With HSEsol, we obtain for Be2Cd3STe4 (Imm2, No. 44) (under 2 GPa pressure) a theoretical minimum direct band gap of 1.812 eV.
With r2SCAN, we obtain for MgCd2SeTe2 (Cm) (at 2 GPa) a theoretical minimum direct band gap of 1.671 eV.
Calculations on AuBr2ClNa4 (P2/m, No. 10) with HSE06 yield a theoretical minimum direct band gap of 2.963 eV.
Experiment gives BaSi2 (Pnma) a smallest direct gap of 1.39 eV (film, 500 nm, 295 K, direct absorption edge from photocurrent spectrum). With r2SCAN+D4, we obtain for orthorhombic BaSi2 (Pnma) (+0.5% uniaxial strain along [001]) a theoretical minimum direct band gap of 1.169 eV.
Calculations on elpasolite Cl6Cs2LuNa with LAK yield a theoretical minimum direct band gap of 6.160 eV.
With r2SCAN, we obtain for Al3BN2P2 (P-4m2, No. 115) a theoretical minimum direct band gap of 0.782 eV.
With PBEsol, we obtain for Ca3NF3 (P21/m) a theoretical minimum direct band gap of 2.350 eV.
With LDA, we obtain for BaMgZrSe4 (P4/nbm) (+2.4% biaxial strain in the (001) plane, other dimensions held) a theoretical minimum direct band gap of 2.441 eV.
With r2SCAN+D3(BJ), we obtain for ScNaS2 (R-3m) a theoretical minimum direct band gap of 1.793 eV.
In experiments on BP (F-43m), the smallest direct gap is 4.25 eV (film, photo- and electroreflectance). With HSE06, we obtain for wurtzite BP (P63mc) (+1.6% uniaxial strain along [0001], other dimensions held) a theoretical minimum direct band gap of 3.760 eV.
When unstrained SiC (3C, F-43m) is measured, the smallest direct gap is 5.8 eV (X5v-X1c critical point transition, assigned with band calculation, reflectivity). Calculations on 2H-carborundum (-1.5% uniaxial strain parallel to [0001]) with DD-RSH-CAM yield a theoretical minimum direct band gap of 5.194 eV.
With PBEsol, we obtain for ordered Sc0.5In0.5N (R-3m, No. 166) (under 2 GPa pressure) a theoretical minimum direct band gap of 2.675 eV.
Calculations on SbAsO4 (I41md) with HSE06 yield a theoretical minimum direct band gap of 3.315 eV and a harmonic mean of the directional hole effective masses of 0.827 m0.
As measured, unstrained ThO2 (fluorite (cubic), Fm-3m) has a band gap of 5.4 eV (single crystal, spectroscopic ellipsometry). With HSE06, we obtain for thorium(IV) oxide (Fm-3m, No. 225) (-0.75% uniaxial strain parallel to [111]) a theoretical minimum direct band gap of 6.255 eV.
Experiment gives Ba2BiO6Ta (R-3) a band gap of 3.2 eV (film, 40 nm, optical absorption). With HSE06, we obtain for monoclinic Ba2BiO6Ta (+2% uniaxial strain parallel to [001]) a theoretical minimum direct band gap of 3.429 eV.
Calculations on LaSc2F3At6 (Cm) (on the lattice of LaY2F3At6) with HSE06+D3(BJ) yield a theoretical minimum direct band gap of 2.418 eV.
Calculations on ordered ZnS0.25Se0.75 (P3m1, No. 156) with RS-DDH yield a theoretical minimum direct band gap of 2.655 eV.
With HSE06, we obtain for Ga3Al2N4P (Cm) (-2% biaxial strain in the (010) plane) a theoretical minimum direct band gap of 1.895 eV, a strain energy per atom of 11.68 meV/atom and an average in-plane normal stress (+ tensile, − compressive) of -7.680 GPa.
As measured, unstrained CrSi2 (P6222) has a smallest direct gap of 0.67 eV (optical absorption). With HSE06, we obtain for C40 CrSi2 (P6222) (-3.6% uniaxial strain along [0001]) a theoretical minimum direct band gap of 1.385 eV.
With M06, we obtain for In2AlP2As (P3m1) a theoretical minimum direct band gap of 2.081 eV.
Calculations on Ba2MgF6 (I4/mmm) with HISS yield a theoretical minimum direct band gap of 10.03 eV.
In experiments on BN (hexagonal (layered), P63/mmc), the smallest direct gap is 6.42 eV (film, 300 K, photocurrent excitation spectroscopy). With GW (G0W0@r2SCAN), we obtain for hexagonal boron nitride (under +2.4% shear between [11-20] and [0001]) a theoretical minimum direct band gap of 6.549 eV.
With sX-LDA, we obtain for O2Sc2Se (P-3m1, No. 164) a theoretical minimum direct band gap of 2.569 eV.
With DD-r2SCANH, we obtain for gallium orthoniobate (P21212, No. 18) (at the lattice parameters of AlNbO4) a theoretical minimum direct band gap of 4.369 eV.
Calculations on Li2MgTiSe4 (P2/m) with SCAN0 yield a theoretical minimum direct band gap of 1.631 eV.
Calculations on GeMgS2 (P63mc, No. 186) with LDA yield a theoretical minimum direct band gap of 2.103 eV.
Calculations on ordered In0.25Ga0.25Al0.5N (Amm2, No. 38) with TASK yield a theoretical minimum direct band gap of 2.799 eV.
With PBEsol, we obtain for Cs3HO4S (P-43m, No. 215) (at the lattice parameters of Cs3SO4F) a theoretical minimum direct band gap of 2.872 eV.
With GW (G0W0@HSE06), we obtain for Cs2SbOF5 (I4mm) a theoretical minimum direct band gap of 7.244 eV.
With CAM-B3LYP, we obtain for ordered Ge0.5Si0.5O2 (Pmmm, No. 47) a theoretical minimum direct band gap of 8.523 eV.
Calculations on H3LiMg (R3c, No. 161) (under +2.25% shear between [11-20] and [1-100]) with HSE06 yield a theoretical minimum direct band gap of 5.434 eV.
Calculations on K3RbBeP2 (R3m) with r2SCAN0 yield a theoretical minimum direct band gap of 2.734 eV.